compound	space group	case	experiment	functional	remark	result
rubidium cobalt fluoride (RbCoF₃)	Pm3̄m	-	-	HSE06+D3	in its own antiferromagnetic order	net magnetic moment 0.00 μB/atom
rock-salt SrO	Fm-3m	on the r2SCAN structure	refractive index = 1.87 (average index)	r2SCAN with independent particles and HSE06's gap, at 589 nm	-	refractive index 1.86; birefringence 0.000
TlCuSe2	I-42d	-	volume = 24.81 Å³/atom (diffraction)	r2SCAN+D4	-	volume 25.4 Å³/atom
tetragonal molybdenum disilicide	-	-	shear modulus = 162.9 GPa (tetragonal, 298 K, about 95% dense, 5.966 g/cc), Young's modulus = 407 GPa, Poisson's ratio = 0.17 (ceramic), C11 = 417 GPa, C12 = 104.2 GPa, C13 = 83.8 GPa	OFR2	-	isotropic shear modulus 190 GPa; isotropic Young's modulus 442 GPa; isotropic Poisson's ratio 0.162; elastic constant C11 412 GPa; elastic constant C12 117 GPa; elastic constant C13 94.9 GPa
orthorhombic silicon diselenide	-	-	-	vdW-DF-cx	-	calculated least direct gap 1.68 eV
T′-phase neodymium cuprate	-	-	-	rVV10	-	formation energy -2.76 eV/atom
gadolinium scandate (GdScO₃)	Pnma	-	GdScO3 (Pnma): refractive index = 2.17 (film, ellipsometry at 400 nm)	HSE06+D3	of the electrons alone, at long wavelengths	refractive index 2.06; birefringence 0.0494
titanium trisulfide (TiS₃)	P2₁/m	-	volume = 18.12 Å³/atom (293 K, diffraction)	BLYP	it relaxed far from the starting structure	volume 32.2 Å³/atom
UO2	Fm-3m	-	formation enthalpy = -1130 kJ/mol, or -3.904 eV/atom (293 K)	r2SCAN, corrected for spin-orbit coupling	-	formation energy -3.68 eV/atom
trippkeite (copper(II) metaarsenite)	-	-	-	MS2	-	spin moment of Cu 0.71 μB
Ag₆Mo₁₀O₃₃	P1̄	-	-	PBE+U	it relaxed far from the starting structure	formation energy -1.62 eV/atom
spinel FeV₂O₄	-	-	-	HSEsol, Reuss's bound, as under hydrostatic pressure	-	bulk modulus 173 GPa
potassium lutetium tungstate (KLuW₂O₈)	C2/c	-	-	PBEsol, harmonic, on the crystal relaxed again in that	-	highest phonon at Γ with LO-TO splitting 924 cm⁻¹
Nd3Ga3Ge2O10S3	P-62c	on the r2SCAN structure	-	DD-r2SCANH	4f levels left out	calculated band gap 5.56 eV
skutterudite rhodium triarsenide	-	-	volume = 18.86 Å³/atom (diffraction)	optB88-vdW	-	volume 19.7 Å³/atom
fluorite cadmium fluoride	Fm3̄m	-	zone-centre TO phonon = 206 cm⁻¹ (fluorite, 298 K)	r2SCAN+D4	-	TO phonon at Γ 229 cm⁻¹